Computed values

DFT (LDA) run on orthorhombic Ti3SiN (No. 63), Y at infinite dilution finished: heat of solution of Y on Ti's site = 0.99 eV, heat of solution of Y on Ti's site at saturation = 1.57 eV, change of volume by one atom of Y on Ti's site = 10.4 Å³
DFT (LDA) run on monoclinic Ta4Nb2C5 (No. 12) finished: shear modulus = 190 GPa, Young's modulus = 467 GPa
r2SCAN+rVV10 run on 2H-AgInO2 (No. 194) finished: bulk modulus = 132 GPa
DFT (r2SCAN) run on orthorhombic Sr3Pd2P3 (No. 63) finished: volume = 22.7 Å³ per atom
DFT (r2SCAN) run on orthorhombic KYP2O7 (No. 63) finished: density = 3.10 g/cm³, energy above competing phases = 14 meV/atom, cohesive energy = 5.78 eV/atom
DFT (r2SCAN) run on monoclinic ordered Hf0.5Ti2.5C2 (No. 12), interstitial O (O_i) finished: binding energy of one added O atom = 6.37 eV, volume that one added O atom takes up = -1.3 Å³, change of the cell's net moment with one O atom added = 0.00 μB
DFT (r2SCAN) run on orthorhombic Ta2Ni3Ru3 (No. 47) finished: shear modulus = 129 GPa, Young's modulus = 332 GPa
the study of adsorption in BEEF-vdW (on RPBE's structures) run on (1 1 0)-oriented tetragonal W2Si surface (No. 140), slab: large finished: spread of the adsorption energy of H over BEEF-vdW's ensemble = 0.07 eV
hybrid DFT (HSE06) run on monoclinic Cd2Zn2Te3Se (No. 5) finished: calculated least direct gap = 1.76 eV, calculated band gap with spin-orbit coupling = 1.52 eV
DFT (r2SCAN) run on hexagonal Ru7B3 (No. 186), Ga at infinite dilution finished: heat of solution of Ga = -0.18 eV, heat of solution of Ga at saturation = 0.54 eV, change of volume by one atom of Ga = -0.1 Å³
DFT (r2SCAN) run on MgInGaTe4 (I-4), (103) surface finished: surface energy = 0.41 J/m²
DFT (r2SCAN) run on tetragonal Fe6CoAl (No. 123) finished: elongation of the equilibrium shape = 1, flatness of the equilibrium shape = 1.055, mean surface energy of the equilibrium shape = 2.47 J/m², formation energy of a 5 nm particle = 0.088 eV per atom, sphericity of the equilibrium shape = 0.97
r2SCAN+U run on triclinic Li5Ni3Mn2O10 (No. 2) finished: bulk modulus = 142 GPa
the study of a defect in HSE06 (with r2SCAN's lattice and size correction) run on TTCP (Ca4O(PO4)2), substitutional S on the P site (S_P) finished: defect's donor level by HSE06, below the conduction-band bottom = 2.27 eV, defect's acceptor level by HSE06, above the valence-band top = 3.96 eV, defect's deepest level by HSE06, from the nearer band edge = 2.27 eV
G0W0 with spin-orbit coupling run on CdZn2Te3 (Cc) finished: calculated band gap = 2.00 eV
the study of doping limits (r2SCAN, against HSE06's band edges) run on Ba2HfTiO6 (Fm-3m) finished: p-type doping limit above the valence-band top = 0.85 eV, n-type doping limit below the conduction-band bottom = -0.56 eV
DFT (r2SCAN) run on tetragonal CaMn4Al8 (No. 139) finished: root-mean-square Fermi velocity = 1.97 10⁵ m/s
DFT (r2SCAN) run on Sr4V4O11 (C2) finished: magnetic moment = 0.00 μB per atom
DFT (r2SCAN) run on MnCoSn4 (I422) finished: formation energy = 0.06 eV per atom
DFT (r2SCAN) run on (0 0 1)-oriented monoclinic Hf4C2N surface (No. 12) finished: work function = 4.34 eV
DFT (PBEsol) run on orthorhombic Fe5Pt3 (No. 65) finished: density = 13.84 g/cm³, energy above competing phases = 56 meV/atom, states at Fermi level = 0.89 per eV per atom
r2SCAN+rVV10 run on ZnO finished: formation energy = -1.67 eV per atom; vs measured: formation enthalpy = -348.28 kJ/mol, or -1.8048 eV/atom (298.15 K)
rev-vdW-DF2 run on Nb3Se2 (I4/mmm) finished: volume = 19.5 Å³ per atom
r2SCAN+D4 run on příbramite (CuSbSe2) (Pnma) finished: density = 6.05 g/cm³, energy above competing phases = -10 meV/atom
DFT (r2SCAN) run on monoclinic Mo3Rh4 (No. 11) (remark: 35% if the elements aren't told apart) finished: share of the equilibrium shape on its main form of face = 16.4 %
DFT (r2SCAN) run on monoclinic Pb3TiO5 (No. 4) finished: depth of the self-trapped hole's level = 1.01 eV, hole self-trapping energy = 0.24 eV
DFT (r2SCAN) run on InAlN2 (Pmc21) finished: electronic permittivity by r2SCAN = 5.50
the study of doping limits (r2SCAN+rVV10, against HSE06's band edges) run on KGaSb4 (Pnma) finished: n-type doping limit below the conduction-band bottom = -0.50 eV, p-type doping limit above the valence-band top = -0.32 eV, lower doping limit = -0.50 eV
DFT (r2SCAN) run on hexagonal Ti24Ge8C17 (No. 187), without spin polarization finished: formation energy = -0.89 eV per atom
hybrid DFT (HSE06) run on tetragonal MgGa2Se4 (No. 82) finished: calculated band gap = 2.91 eV; vs measured: band gap = 2.96 eV (defect chalcopyrite-like, tetragonal, powder, 300 K, UV-Vis-NIR diffuse reflectance)
DFT (r2SCAN) run on (0 0 1)-oriented tetragonal Hf3TaRu4 surface (No. 123) finished: surface energy = 2.69 J/m²
r2SCAN+U+rVV10 run on Co(SCN)2 (C2/m) finished: shear modulus = 13 GPa, Young's modulus = 35 GPa